FeSiO$_3$ (Pbca) by r2SCAN+D4 → isotropic shear modulus 54.1 GPa, isotropic Young's modulus 137 GPa, isotropic Poisson's ratio 0.263, elastic constant C11 159 GPa, elastic constant C12 67.9 GPa, elastic constant C13 39.7 GPa; vs experiment: shear modulus 52 GPa (ferrosilite, 298 K, Voigt-Reuss-Hill average), Poisson's ratio 0.28 (295 K, Voigt-Reuss-Hill average of measured elastic constants)
α-Sn$_2$Hg$_3$K$_2$S$_8$ by DFT-r2SCAN → energy of formation -0.65 eV/atom
rocksalt LaN by DFT-PBEsol → volume 18.1 Å³/atom; vs experiment: volume 18.50 Å³/atom (diffraction)
orthorhombic AlGdO$_3$ by HSE06+D3 → electronic permittivity 3.93
Al$_3$Ni$_2$Ce (P6/mmm) by revPBE → volume 16.6 Å³/atom
Cd$_2$SrSb$_2$ (P-3m1) by BEEF-vdW → lattice constant a 4.842 Å, lattice constant c 7.954 Å; vs experiment: a = 4.709, c = 7.822 Å (diffraction)
CdCl$_2$ (R-3m) by HSE06+D3 → lattice constant a 3.834 Å, lattice constant c 17.233 Å; vs experiment: a = 3.86, c = 17.5 Å (C19)
ferroelectric Nb$_2$Bi$_2$SrO$_9$ by HSEsol → highest phonon at Γ with LO-TO splitting 922 cm⁻¹
full-Heusler Ni2HfSn (Fm-3m) by DFT-PBE → lattice constant a 6.287 Å; vs experiment: a = 6.237 Å (AlCu2Mn type, powder)
scheelite WCaO$_4$ by revPBE (remark: the highest of several in any direction) → LO phonon at Γ 862 cm⁻¹
B2 RhSc (Pm-3m) by DFT (LDA) → lattice constant a 3.153 Å; vs experiment: a = 3.204 Å (CsCl type)
rocksalt PbTe (Fm-3m) by optB88-vdW → elastic constant C33 113 GPa, elastic constant C44 13.8 GPa, elastic constant C66 13.8 GPa; vs experiment: C44 13 GPa (rock salt, 300 K)
WOCl$_4$ (I4) by r2SCANh → theoretical least direct gap 3.02 eV
rhombohedral KIO$_3$ by RPBE (remark: it relaxed far from the starting structure) → volume 22.3 Å³/atom; vs experiment: KIO3 (P1): volume 17.78 Å³/atom (diffraction)
CsIO$_3$ (R3m) by DFT (LDA) → volume 18.1 Å³/atom; vs experiment: volume 20.37 Å³/atom (296 K, diffraction)
orthorhombic LuFeO3 (Pnma), on the r2SCAN+U structure by PBE0 → theoretical least direct gap 4.46 eV; vs experiment: optical gap 2.06 eV (orthorhombic perovskite, powder, UV-visible absorbance)
NaCl-type TbN by vdW-DF-cx → isotropic shear modulus 129 GPa, isotropic Young's modulus 310 GPa, isotropic Poisson's ratio 0.200, elastic constant C11 368 GPa, elastic constant C12 74.8 GPa, elastic constant C13 74.8 GPa
YbCl$_2$ (Pbca) by optB88-vdW → lattice constant a 6.639 Å, lattice constant b 12.929 Å, lattice constant c 6.915 Å; vs experiment: a = 6.7, b = 13.18, c = 6.96 Å (diffraction, on the paper's own axes)
Re$_2$Cd$_2$O$_7$ (Fd-3m) by DFT (LDA) → energy of formation -1.64 eV/atom
tetragonal LaC2 (I4/mmm) by rVV10 → volume 17.4 Å³/atom; vs experiment: volume 16.95 Å³/atom (diffraction)
tetragonal WSi2 (I4/mmm) by BLYP → bulk modulus 184 GPa; vs experiment: bulk modulus 222 GPa
EuSe$_2$ (I4/mcm) by BEEF-vdW → energy of formation -1.36 eV/atom
orthorhombic LaInO3 (Pnma), on the r2SCAN structure by LC-ωPBE → theoretical least direct gap 9.66 eV
Ti$_5$Ge$_3$ (P6$_3$/mcm) by revTPSS → net moment 0.00 μB/atom